Computed values

| formula | symmetry | system | method | V/N [Å3/atom] | expt. |
|---|---|---|---|---|---|
| alpha-carbon tetrafluoride | C2/c | 4 GPa | r²SCAN+D3(BJ) | 10.1 | CF4 (C2/c) at ambient pressure: volume = 13.32 Å³/atom (diffraction) |